DFT results

CaMg3Sb2N6 (P1) by DFT-PBEsol (remark: without LO-TO splitting) => highest zone-center phonon 752 cm-1
SrCd2SnSi (I4mm) by DFT-r2SCAN (remark: without LO-TO splitting) => highest zone-center phonon 305 cm-1
Ti3IrCuIn3 (P-6) by DFT-PBEsol (remark: without LO-TO splitting) => highest zone-center phonon 264 cm-1
YZn5Sb (P4/mmm) by DFT-PBEsol (remark: without LO-TO splitting) => highest zone-center phonon 200 cm-1
CdLa2SiO6 (R-3) by DFT-r2SCAN (remark: without LO-TO splitting) => highest zone-center phonon 733 cm-1
TaW5 (Cmmm) by DFT-r2SCAN (remark: without LO-TO splitting) => highest zone-center phonon 222 cm-1
NiCo2GeSi2 (P4mm), on the lattice of RuCo2GeSi2 by DFT-PBEsol (remark: without LO-TO splitting) => highest zone-center phonon 348 cm-1
SrGeNb2O8 (C2/m) by DFT-r2SCAN (remark: without LO-TO splitting) => highest zone-center phonon 918 cm-1
CsKPdGe2 (P-6m2) by rev-vdW-DF2 (remark: without LO-TO splitting) => highest zone-center phonon 358 cm-1
LaSb2O4I (P4/mmm) by MACE-MPA-0 (machine-learned potential) (remark: without LO-TO splitting) => highest zone-center phonon 481 cm-1
SrAu5 (P6/mmm) by DFT (LDA) (remark: without LO-TO splitting) => highest zone-center phonon 211 cm-1
GeCd2Zn3O6 (R3) by DFT-r2SCAN (remark: without LO-TO splitting) => highest zone-center phonon 609 cm-1
ScCuOTe (P4/nmm) by DFT-PBEsol (remark: without LO-TO splitting) => highest zone-center phonon 518 cm-1
InAu2Bi (Pm), at 8 GPa by DFT-r2SCAN (remark: without LO-TO splitting) => highest zone-center phonon 141 cm-1
Pt3Ni2In (P4/mmm) by PET-OMat-S (machine-learned potential) (remark: without LO-TO splitting) => highest zone-center phonon 209 cm-1
wurtzite beryllium monoxide (P63mc) by DFT-PBEsol (remark: without LO-TO splitting) => highest zone-center phonon 871 cm-1 [expt.: highest zone-centre phonon 1097 cm⁻¹ (bromellite, Raman)]
In2B2N2SbAs (Cm) by DFT-r2SCAN (remark: without LO-TO splitting) => highest zone-center phonon 868 cm-1
CdZn4Se5 (R3m), -2.25% biaxial strain in the (0001) plane, other dimensions held by DFT-PBEsol (remark: without LO-TO splitting) => highest zone-center phonon 252 cm-1
γ-TaNO, uniaxial strain ε = -4.5% along [001] by r²SCAN+D3(BJ) (remark: without LO-TO splitting) => highest zone-center phonon 982 cm-1 [expt.: unstrained TaNO (P21/c): highest zone-centre phonon 835 cm⁻¹ (powder, Raman at ambient conditions)]
Mg3Cu2Pb (P4/mmm) by DFT (LDA) (remark: without LO-TO splitting) => highest zone-center phonon 287 cm-1
LaNi2Ga2 (I4/mmm) by DFT-HSE06 (remark: without LO-TO splitting) => highest zone-center phonon 240 cm-1
cuprite red copper oxide, shear strain of +3% between the [110] and [001] directions by DFT-PBEsol (remark: without LO-TO splitting) => highest zone-center phonon 656 cm-1 [expt.: unstrained Cu2O (cuprite, Pn-3m): highest zone-centre phonon 605 cm⁻¹ (single crystal, infrared reflectance with Kramers-Kronig transformation)]
Sr2ZnCd3Sn2Si2 (C2), fixed Sr2ZnCd3Ge2Si2 cell by DFT-PBEsol (remark: without LO-TO splitting) => highest zone-center phonon 367 cm-1
LaPd2Si (R-3m), fixed LaPd2Ga cell by optB88-vdW (remark: without LO-TO splitting) => highest zone-center phonon 231 cm-1